Calculated properties

| Crystal | Symmetry | System | Theory | Remark | Result | measured |
|---|---|---|---|---|---|---|
| HfSnSeSTe2 | - | freestanding sheet | MACE-MPA-0 (machine-learned potential) | - | mean in-plane Young's modulus of the sheet 36.87 N/m | - |
| Zn2SeTe | P3m1 | - | DFT (PBE) | - | volume 26.6 Å³ per atom | - |
| CoPd | Pm-3m | - | DFT (PBE) | - | energy of formation 0.19 eV per atom | - |
| lead(II) oxide | - | freestanding sheet, in-plane uniaxial ε = +6%, ⊥ shortest lattice translation | r2SCAN meta-GGA | - | electron affinity 1.81 eV | - |
| SnSi5Ge5C | Pm | +2% [100] uniaxial strain | r2SCAN meta-GGA | - | density of states within about 0.4 eV of the Fermi level 0.085 states/eV per atom; energy relative to the unstrained cell 3.527 meV/atom; uniaxial stress, positive in tension 2.837 GPa | - |
| Zr4S5SeTe2 | P3m1 | at p = 2 GPa | r2SCAN+D3(BJ) | - | density of states within about 0.4 eV of the Fermi level 0.351 states/eV per atom | - |
| Fe3GaBi | R-3m | -1.6% (0001) biaxial strain | PET-OMat-S (machine-learned potential) | - | energy relative to the unstrained cell 5.061 meV/atom; mean in-plane stress, positive in tension -3.367 GPa | - |
| ZrCd3 | Pm-3m | - | PET-MAD-S 1.6 (machine-learned potential) | - | longitudinal speed of sound in a polycrystal 3.442 km/s; transverse speed of sound in a polycrystal 1.592 km/s; elastic Debye temperature 193.3 K | - |
| ZnIn6GeN8 | P3m1 | - | DFT (PBE) | - | volume 15.0 Å³ per atom | - |
| ZrSiO4 | F-43m | on the lattice of TiSiO4 | HSE06 hybrid DFT | - | calculated band gap 6.55 eV | unstrained ZrSiO4 (I41/amd): band gap = 7.1 eV (estimate from synchrotron-excited luminescence spectra) |
| LuScTa2Se8 | Cm | -1.5% (010) biaxial strain | MACE-MPA-0+D3(BJ) (machine-learned potential) | - | energy relative to the unstrained cell 1.867 meV/atom; mean in-plane stress, positive in tension -0.866 GPa | - |
| CdZn3S4 | P3m1 | - | r2SCAN+D4 | - | volume 20.7 Å³ per atom | - |
| AuAg2Sn | Pmm2 | +1.6% biaxial strain in the (010) plane | DFT (PBEsol) | - | density of states within about 0.2 eV of the Fermi level 0.298 states/eV per atom; energy relative to the unstrained cell 3.571 meV/atom; mean in-plane stress, positive in tension 1.750 GPa | - |
| RuCo3Ni | R3m | - | DFT-LDA | doubtful: it includes the strain energy of another functional's geometry | energy of formation 0.17 eV per atom | - |
| Hf3VO8 | P-4m2 | - | HSE06 hybrid DFT | - | largest spin moment on one atom 0.875 μB | - |
| 4H-silicon carbide | - | +1% (11-20) biaxial strain | DFT (PBEsol) | - | lattice constant a 3.100 Å; lattice constant c 10.18 Å; density 3.163 g/cm³; mean distance to the nearest neighbour 1.892 Å; shortest distance from Si to its first shell of neighbours 1.891 Å; longest distance from Si to its first shell of neighbours 1.912 Å | unstrained SiC (4-layer polytype, P63mc): density = 3.21 g/cm³ (ceramic, sintered, mixed 4H/6H, powder with 0.6 wt% O); unstrained SiC (4H, P63mc): a = 3.07 Å (300 K) |